Simulation summary

According to SCAN, MgAl₂ZrO₆ (R32, rhombohedral) has a calculated smallest direct gap of 4.358 eV. At the revPBE level, an atomically thin sheet of SnPbSSe (biaxial in-plane strain ε = -0.75%) shows a calculated smallest direct gap of 1.405 eV. At the GLLB-SC level, Li₃Bi (P6₃/mmc, hexagonal) ([0001] axis strained uniaxially by -1.6%) shows a calculated smallest direct gap of 1.701 eV. According to PBE0, Pb2ZrTiO6 (Amm2) (+1% uniaxial strain along [100]) has a calculated smallest direct gap of 3.997 eV. According to r²SCAN+rVV10, MgGe₂SnO₅ (P3m1, trigonal) has a calculated smallest direct gap of 0.596 eV. As measured, unstrained Cu3AsS4 (Pmn21) has a smallest direct gap of 1.44 eV (optical and photocurrent spectra). At the HSE06 level, orthorhombic Cu₃AsS₄ (+1.5% biaxial strain parallel to (001)) shows a calculated smallest direct gap of 0.582 eV. According to LDA, LaYSc2O6 (I-42m) (+1% biaxial strain in the (110) plane) has a calculated smallest direct gap of 3.067 eV. At the HSE06@PBE level, Ge₂ZrSnO₆ (I4mm, tetragonal) (at 6 GPa) shows a calculated smallest direct gap of 3.558 eV. When C (diamond, Fd-3m) at ambient pressure is measured, the smallest direct gap is 7.3 eV. At the GW (G0W0 from PBEsol) level, hexagonal diamond (C) (at 2 GPa) shows a calculated smallest direct gap of 6.650 eV. According to LAK, SrAl₂SnO₆ (R32, rhombohedral) has a calculated smallest direct gap of 1.441 eV. When In0.5Ga0.5N (alloy, wurtzite, P63mc) is measured, the band gap is 1.75 eV (film, 295 K, optical absorption). According to PBE, ordered In₀.₅Ga₀.₅N (Cm, monoclinic) ([010] axis strained uniaxially by +1.5%) has a calculated smallest direct gap of 0.371 eV. According to rVV10, ordered Sn₀.₆₂₅Ge₀.₃₇₅O (Cm, monoclinic) has a calculated smallest direct gap of 1.967 eV. Experiment gives InF3 (R-3c) a band gap of 8.2 eV. According to r2SCAN, InF3 (Pm-3m) has a calculated smallest direct gap of 5.366 eV. When unstrained Cu2O (Pn-3m) is measured, the band gap is 2.17 eV (0 K, direct). According to GW (G0W0 from PBE), Cu₂O (Pn3̄m, cubic) ([111] axis strained uniaxially by +2%) has a calculated smallest direct gap of 1.000 eV. According to PBE0@PBE, ordered In₀.₂₅Ga₀.₂₅Al₀.₅N (I4̄, tetragonal) (uniaxial ε_[100] = +2.4%, ε_⊥ = 0) has a calculated smallest direct gap of 3.907 eV. At the PBE level, ordered Hf₀.₅Ti₀.₅O₂ (Pc, monoclinic) (keeping the HfZrO₄ lattice) shows a calculated smallest direct gap of 2.725 eV.